First-principles data

According to DFT-r2SCAN, Cu2PtRh in P4/mmm, #123 has a mean atomic volume of 13.1 Å³ per atom.
At the PET-MAD-S 1.6 (machine-learned potential) level, InScGa2N4 in R-3m, #166 shows a mean atomic volume of 10.6 Å³ per atom.
According to PET-OMAD-S (machine-learned potential), Sc3BSn in Pm-3m has a mean atomic volume of 19.5 Å³ per atom. Experiment gives Sc3BSn (Pm-3m) a volume of 19.10 Å³/atom (diffraction).
According to DFT-r2SCAN, Ga in Cmce (at 20 GPa) has a mean atomic volume of 15.8 Å³ per atom. As measured, Ga (Cmce) at ambient pressure has a volume of 19.47 Å³/atom (diffraction).
According to DFT-PBE, Mo2W in I4/mmm, #139 has a mean atomic volume of 15.9 Å³ per atom.
At the DFT-PBEsol level, AlB2-type ZrB2 shows a mean atomic volume of 10.1 Å³ per atom. As measured, it has a volume of 10.18 Å³/atom (diffraction).
According to SevenNet-l3i5 (machine-learned potential), La2Se2S in P-3m1 (remark: doubtful: it relaxed to a cell whose proportions differ from the given one's by over 8%) has a mean atomic volume of 28.3 Å³ per atom.
At the DFT-PBEsol level, fluorite-type Ga2Au (at 2.5 GPa) shows a mean atomic volume of 18.3 Å³ per atom. In experiments on Ga2Au (Fm-3m) at ambient pressure, the volume is 18.57 Å³/atom (diffraction).
At the RPBE level, RuRhAl2 in P4/mmm shows a mean atomic volume of 13.7 Å³ per atom.
According to DFT-r2SCAN, zincblende BP has a mean atomic volume of 11.6 Å³ per atom. As measured, it has a volume of 11.68 Å³/atom (diffraction).
According to DFT-r2SCAN, HfAl2 in P6/mmm has a mean atomic volume of 17.4 Å³ per atom.
According to DFT-r2SCAN, hexagonal diamond (C) has a mean atomic volume of 5.7 Å³ per atom. In experiments on it, the volume is 5.56 Å³/atom (diffraction).